First-principles data

Crystal & Space group & Functional & Theoretical bandgap [eV] & observed \\
\hline
CuInSnS4 & I-4 & DD-r2SCANH with spin-orbit coupling & 1.93 & CuInSnS4 (I-4): band gap = 1.4 eV (nanostructure, UV-vis absorption) \\